Computed values

HgCu₂SiSSe₃ [Cm]
functional: LDA
cell volume per atom: 21.0 Å3/atom

SnMnMg [P4/nmm], magnesium-site cadmium (CdMg), substituted fraction x = 1/8
functional: SevenNet-0 (machine-learned potential)
substitution energy E_sub: 0.29 eV

V₂ZnO₆ [C2], zinc-site palladium (Pd_Zn), substituted fraction x = 1/4
functional: AM05
remark: doubtful: this method may have relaxed the cell to another structure than the given one
calculated largest eigenvalue gap in the neighborhood of the Fermi level: 1.147 eV
calculated electronic gap between occupied and empty levels: 1.147 eV
expt.: undoped V2ZnO6 (C2/m): band gap = 2.09 eV (powder, diffuse reflectance)

Hf5Ga [Cmmm], (010) surface, 19.6 Å film
functional: HSE06
density of states within about 0.2 eV of the Fermi energy: 1.016 states/eV per atom

PtNiTa₄ [I422]
functional: EAM (force field)
bulk modulus K: 171 GPa

MgF₂, thin film exposing the (110) face, thickness ~10 Å, Br replacing the outermost F atoms
functional: TASK
calculated band gap E_g: 4.02 eV

CdC2O4 [P21/c], Si substituting for C, 8.33% Si
functional: r2SCAN+D3(BJ)-ATM
calculated largest eigenvalue gap in the neighborhood of the Fermi level: 2.857 eV
calculated electronic gap between occupied and empty levels: 2.857 eV

V₂TiC₂, thin film exposing the (11-20) face, thickness: approx. 7 Å, indexing: ordered cell, substitution: Zr for outermost Ti
functional: LDA
remark: doubtful
work function Φ: 3.66 eV

CaBa₂S₃ [Immm], (100) facet, t_film = 8.6 Å
functional: LDA
remark: doubtful: it includes the strain energy of another functional's geometry
surface formation energy: 0.80 J/m2

Au₃Na₂KAs₂ [R-3m], sodium-site strontium (SrNa), substituted fraction x = 1/8
functional: LDA
remark: doubtful: it includes the strain energy of another functional's geometry
substitution energy E_sub: -1.06 eV

In2Po5 [C2/m], sheet, 1 layer
functional: LDA
electron affinity: 3.87 eV

Zn₃Cd₂SSe₄ [C2], (100) facet, t_film = 18.2 Å
functional: HISS
electron affinity: 4.32 eV

Mg14AgIn [P4/mmm], neutral Mg vacancy (site 2 of 5), 32-atom cell
functional: r2SCAN+rVV10
density of states within about 0.4 eV of the Fermi energy: 0.414 states/eV per atom

GaFe₁₄Ge [Cmmm], neutral iron monovacancy (VFe) (site 1 of 6), pure-element reservoirs, 32-atom supercell
functional: PET-OMat-S (machine-learned potential)
formation enthalpy: 2.07 eV

Co [P6/mmm], (0001) facet, t_film = 8.0 Å
functional: LDA
remark: doubtful: it includes the strain energy of another functional's geometry
surface formation energy: 2.88 J/m2
expt.: Co (Fm-3m): mean surface energy = 2.282 J/m² (high temperature, near melting point)

Ti2MoSeTe5 [Cm]
functional: rVV10
density of states within about 0.4 eV of the Fermi energy: 0.825 states/eV per atom